Computed values

compound; symmetry; case; functional; remark; workfunction [eV]; observed
Sc6GeTe5; C2/m; (010) surface, 12.2 Å film; SOGGA; -; 3.33; -
Pt2AgZn2; P4/mbm; (100) surface, 11.0 Å film; rev-vdW-DF2; -; 4.94; -
PuOF; P4/nmm; (100) surface, slab thickness = 9.8 Å; rMS-RPBEl; doubtful; 2.01; -
tetragonal U3Si; -; (101) surface, slab thickness = 7.3 Å; HSE06; -; 3.37; -
NiCu3; P4/mmm; (110) surface, slab thickness = 3.5 Å; r2SCAN+rVV10; -; 4.88; -
FeIr4Zn; P4/mmm; (101) surface, slab thickness = 10.5 Å; HSE06; "not the ground state; doubtful"; 4.85; -
MgHf2Ir3; P4/mmm; (110) surface, slab thickness = 6.7 Å; r²SCAN; -; 4.46; -
FeIr2Pd; R3m; (11-20) surface, slab thickness = 6.7 Å; HSE06; -; 4.57; -
MnP-type IrSi; Pnma; (010) surface, slab thickness = 4.9 Å; r2SCAN+SOC; -; 5.07; IrSi (Pnma): work function = 5.08 eV (photoemission in UHV)
LaYAg2; P4/mmm; (110) surface, 10.3 Å film; HSE06; -; 2.98; -
Au2AgZn; R-3m; (11-20) surface, 5.8 Å film; PBEsol; -; 4.58; -
La9Ga4; I4/m; (101) surface, 4.7 Å film; HSE06; -; 2.67; -
Mg2NbIr; F-43m; (110) surface, slab thickness = 13.5 Å; r2SCAN+rVV10; -; 3.95; -
Ca2Pd2Cu; Fdd2; (100) surface, slab thickness = 9.6 Å; PBEsol; -; 3.35; -
La2PdNiCu; P21/m; (010) surface, 8.3 Å film; PBEsol; -; 3.11; -
HfPdSi2; Pmc2_1; (010) surface, slab thickness = 20.9 Å; HSE06; -; 3.41; -
NbPt2; I4/mmm; (110) surface, 4.8 Å film; vdW-DF-cx; -; 4.51; -
Nb2CSTe; P3m1; freestanding sheet, layer count 2; TPSS; doubtful; 5.83; -
Ta4N5; I4/m; (100) surface, slab thickness = 13.6 Å; HSE06; -; 2.77; -
Mg2TiAu3; P4/mmm; (101) surface, slab thickness = 9.1 Å; r²SCAN; -; 3.86; -
ordered TiIn0.5Ga0.5; P4/mmm; (110) surface, slab thickness = 4.1 Å; PBEsol; -; 4.17; -
ZrPd5In4; P4/mmm; (110) surface, slab thickness = 9.4 Å; r2SCAN+SOC; -; 4.36; -
Nb3W4; R-3m; (10-11) surface, slab thickness = 7.7 Å; mBEEF; -; 4.22; -
Ag2RuBr6; R-3; freestanding sheet, 1 layer thick; BEEF-vdW; -; 6.45; -